1. tetragonal AlNiCoFe in #99: DFT (PBE) calculated band gap 0.0 eV
2. (110) B2 CuPd surface in #221, 10.7 Å film: DFT (PBE) calculated band gap 0.0 eV [measured: bulk CuPd (Pm-3m): band gap 0 eV (metallic, no gap)]
3. Ti3Ta2NbC6 in P2/m: SCAN calculated band gap 0.0 eV
4. (010) orthorhombic CdNa2Cl4 surface in #55, 5.9 Å film: HSE06@PBE calculated band gap 5.3 eV
5. Ga8Se5TeS2, 2D slab: HSE06@PBE calculated band gap 2.5 eV
6. Al3Cu in Pm-3m: DFT (r2SCAN) calculated band gap 0.0 eV
7. (010) monoclinic ZnBe3STeSe2 surface in #8, 15.2 Å film: r2SCAN+D4 calculated band gap 2.1 eV
8. GeSc2Te2S2 in I-4m2: PW91 (remark: doubtful: the gap is so narrow that the bands may be crossed or inverted) calculated band gap 0.1 eV
9. (001) rock-salt aluminium nitride surface, 6.1 Å film: PBE0@PBE calculated band gap 5.0 eV [measured: bulk AlN (2H, P63mc): band gap 6.2 eV (300 K)]
10. CdAs2O6 in P-31m, (11-20) surface, 4.9 Å film: DFT (PBE) calculated band gap 2.3 eV
11. Janus SnSSe in P3m1, sheet, 3 layers: HSE06@PBE calculated band gap 1.3 eV [measured: SnSSe (alloy, P-3m1): band gap 1.59 eV (nanostructure, diffuse reflectance)]
12. In6Se5S, 2D slab: DFT (PBEsol) calculated band gap 1.7 eV